Simulation summary

We ran rev-vdW-DF2 on Hf2Au (I4/mmm) and found that its average volume per atom is 20 A^3/atom. In the lab, it shows a volume of 20.19 Å³/atom (diffraction). We ran optB86b-vdW on B2 LuIr (Pm-3m) and found that its total magnetic moment per atom is 0.0 μB per atom.